DFT results

Ga5P2As3 [Imm2]
functional: GFN1-xTB (tight binding)
atomic volume: 23.3 Å^3/atom

monoclinic ZrO2 [P2_1/c, #14]
functional: r2SCAN meta-GGA
atomic volume: 11.8 Å^3/atom
experimental value: volume 11.72 Å³/atom (diffraction)

GeSi5 [I-4m2, #119], -0.8% uniaxial strain along [001]
functional: rev-vdW-DF2
atomic volume: 20.6 Å^3/atom

BaAg2SnS3Se [P1, #1]
functional: DFT (PBEsol)
atomic volume: 25.0 Å^3/atom

ordered Mg0.2Cd0.8Te [R3m, #160], +1.5% uniaxial strain along [1-100]
functional: PET-MAD-S 1.6 (machine-learned potential)
atomic volume: 35.0 Å^3/atom

Pd7Hg [Fm-3m]
functional: r2SCAN meta-GGA
atomic volume: 15.5 Å^3/atom

BeCd2ZnTe4 [R3m], +1% biaxial strain in the (0001) plane
functional: HSE06 hybrid DFT
atomic volume: 30.8 Å^3/atom

CsSbCl6 [R-3, #148]
functional: DFT (PBEsol)
atomic volume: 30.2 Å^3/atom

AuCdAlS3 [Cm]
functional: SevenNet-0 (machine-learned potential)
atomic volume: 23.4 Å^3/atom

GaAl2N3 [I4/mmm, #139], -1.6% biaxial strain in the (001) plane
functional: PET-OMAD-S (machine-learned potential)
atomic volume: 8.5 Å^3/atom

ordered ZnSe0.75S0.25 [P-43m, #215]
functional: PET-MAD-S 1.6 (machine-learned potential)
atomic volume: 21.9 Å^3/atom

vacancy-ordered double perovskite Rb2SnCl6 [Fm-3m, #225]
functional: DFT (PBEsol)
atomic volume: 28.5 Å^3/atom
experimental value: volume 28.94 Å³/atom (diffraction)

Ti5VNiPd [Pmm2, #25], +3% biaxial strain in the (100) plane
functional: PET-OMat-S (machine-learned potential)
atomic volume: 15.7 Å^3/atom

GaAl3As3Sb [R3m, #160]
functional: r2SCAN-L
atomic volume: 24.4 Å^3/atom

TiNbGeC [P6_3mc, #186]
functional: r2SCAN+SOC
atomic volume: 13.8 Å^3/atom

Rb2FeIr3As4 [C222, #21]
functional: DFT (PBEsol)
atomic volume: 21.7 Å^3/atom